DFT results

PBEsol run on cubic diamond (C) finished: atomic volume = 5.7 Å3/atom; vs observed: volume = 5.67 Å³/atom (313 K, diffraction)
PBE run on Co10NiCu (space group P3m1), -1.6% (0001) biaxial strain (remark: doubtful) finished: density of states N(E) averaged over approximately E_F ± 0.4 eV = 0.946 states/eV per atom, degree of spin polarisation around E_F = -59.38 %, strain energy = 8.722 meV per atom
PBEsol run on W6PtCu (space group Pm-3) finished: atomic volume = 15.1 Å3/atom
GFN1-xTB (tight binding) run on AlGaAs2 (space group P-4m2), -0.8% biaxial strain in the (001) plane finished: atomic volume = 22.7 Å3/atom
r²SCAN run on TiO2 (space group P3221), -1.6% uniaxial strain along [1-100] finished: atomic volume = 19.7 Å3/atom; vs observed: unstrained TiO2 (P42/mnm): volume = 10.41 Å³/atom (diffraction)
HSE06@PBE run on PbGa2O4 (space group Cc) finished: theoretical direct band gap = 4.774 eV
r²SCAN run on WMoCo6 (space group P-6m2), +1% biaxial strain in the (0001) plane finished: density of states N(E) averaged over approximately E_F ± 0.2 eV = 0.671 states/eV per atom, degree of spin polarisation around E_F = 17.35 %, maximum local spin moment = 0.667 μB
MACE-MPA-0 (machine-learned potential) run on ZrTaPdZn (space group P4mm) (remark: without LO-TO splitting) finished: maximum zone-center phonon frequency (no LO-TO splitting) = 168 cm-1
r²SCAN run on chalcopyrite AgAlSe2 (space group I-42d) finished: atomic volume = 24.6 Å3/atom; vs observed: volume = 23.83 Å³/atom (diffraction)
PBEsol run on ordered Nb0.75Ta0.25O2 (space group Cmmm) finished: atomic volume = 11.7 Å3/atom
MACE-MPA-0 (machine-learned potential) run on TiHf2VO8 (space group P2) (remark: without LO-TO splitting) finished: maximum zone-center phonon frequency (no LO-TO splitting) = 736 cm-1
PBE+D3(BJ) run on 1T-PtSe2 (space group P-3m1), +1% biaxial strain in the (0001) plane finished: density of states N(E) averaged over approximately E_F ± 0.2 eV = 0.245 states/eV per atom, average band velocity magnitude at E_F = 4.857 10⁵ m/s
PBEsol run on Ta5CN4 (space group R-3m), pressure: 3 GPa finished: (V − V_0)/V_0 = -0.859 %
LDA run on WVSe2Te2 (space group P-6m2), same cell size and shape as WMoSe2Te2 finished: density of states N(E) averaged over approximately E_F ± 0.2 eV = 0.582 states/eV per atom, degree of spin polarisation around E_F = -29.73 %, maximum local spin moment = 0.707 μB
PBEsol run on ordered PbSe0.5Te0.5 (space group Pmc2_1) finished: longest Te bond length in the first coordination shell = 3.238 Å
revPBE run on NiAl (space group Amm2), starting from the Pm structure finished: atomic volume = 12.7 Å3/atom; vs observed: NiAl (Pm-3m): volume = 11.96 Å³/atom (diffraction)